Calculated properties

Q: What does DFT (r2SCAN) give for As4GaIn4P (space group Imm2) (-0.8% uniaxial strain along [010])?
A: The maximum first-shell bond length around indium is 2.629 Å and the strain averaged over the two transverse directions is 0.210 %.

Task: estimate the DFT-PBEsol result for MgScAlO4 (magnesium scandium aluminum oxide) (space group Imma).
Answer: formation energy -3.19 eV/atom

Q: What does vdW-DF2 give for silver aluminum selenide (space group P42/m)?
A: The atomic volume is 33.8 Å3/atom.
Experimentally, AgAlSe2 (I-42d) has a volume of 23.83 Å³/atom (diffraction).

Task: estimate the PET-OMAD-S (machine-learned potential) result for BaSrPb4Te6 (barium strontium lead telluride) (space group C2/m).
Answer: atomic volume 35.5 Å3/atom

Q: What does DFT-PBEsol give for EuZn3In (space group I4mm)?
A: The atomic volume is 20.4 Å3/atom.

Q: What does DFT-PBEsol give for KBaHgSb (potassium barium mercury antimonide) (space group F-43m) (remark: doubtful)?
A: The static εr is 30.8.

Task: estimate the rSCAN result for Sc2TeSe (space group P-6m2) (+3% uniaxial strain along [0001]).
Answer: computed energy band gap 0.00 eV

Task: estimate the optB88-vdW result for La3P2Se (space group C2/m).
Answer: density of electronic states g(E) within roughly 0.4 eV on either side of the Fermi level 0.362 states/eV per atom